{"formula": "Ba3Sr", "sg": "C2/m", "xc": "r2SCAN", "volume per atom [Å³ per atom]": 64.8}
{"formula": "MgAgCu2", "sg": "I4/mmm", "xc": "r2SCAN+SOC", "volume per atom [Å³ per atom]": 14.4}
{"formula": "sodium mercury selenide Na2HgSe2", "sg": "I4/mmm, #139", "xc": "PBEsol", "volume per atom [Å³ per atom]": 29.1}
{"formula": "TiCo3 intermetallic", "sg": "P6_3/mmc, #194", "xc": "PET-OMat-S (machine-learned potential)", "volume per atom [Å³ per atom]": 11.5, "experimental value": "TiCo3 (Pm-3m): volume 11.38 Å³/atom (diffraction)"}